* RbNaPtAs2 in Cmcm, #63: r2SCAN volume 31.8 Å³ per atom
* pyrochlore TlTaO3: r2SCAN density 9.50 g/cm³, energy above competing phases -56 meV/atom, cohesive energy 6.19 eV/atom
* Rb3TaTe5 in P-62m: r²SCAN+rVV10 volume 36.1 Å³ per atom
* rhombohedral CsGeBr3 in R3m, #160: an optimally tuned hybrid (PBE-based) tuned share of exact exchange at short range 41.3 %, spread of the Wannier function that it's tuned on 1.93 Å²
* La2O3 in R-3c, #167: r²SCANh volume 17.6 Å³ per atom [measured: La2O3 (Ia-3): volume 18.62 Å³/atom (diffraction)]
* Cs2Li2Al3Cl13 in P1, #1: r²SCAN+rVV10 energy above competing phases 33 meV/atom
* Sr4OCl6 in P6_3mc, #186: r2SCAN electronic permittivity by r2SCAN 2.95
* W9B4P4 in P-4m2, #115: r2SCAN density 14.11 g/cm³, energy above competing phases 94 meV/atom, cohesive energy 6.76 eV/atom, states at Fermi level 0.44 per eV per atom
* Te2S3Br2 in C2, #5: r²SCAN+D4 energy of formation 0.03 eV per atom
* FeSc2S4 in Fd-3m, #227: PBE calculated band gap 0.00 eV
* PbO in R3: r²SCAN+rVV10 net moment 0.00 μB per atom
* BaAlF5 in C2/c, #15: r2SCAN net moment 0.00 μB per atom
* Rb2NaGaAs2 in Ibam: rev-vdW-DF2 calculated band gap 0.75 eV
* C14 Laves phase Na2Ba in P6_3/mmc, #194: r2SCAN density 2.15 g/cm³, energy above competing phases -4 meV/atom, cohesive energy 1.42 eV/atom, states at Fermi level 0.70 per eV per atom
* K2NiF4-type Sr2FeO4, transition: Curie: PBE force theorem, mean field mean-field Curie temperature by the force theorem 834 K
* ScZrN2 in I41/amd: r2SCAN volume 11.7 Å³ per atom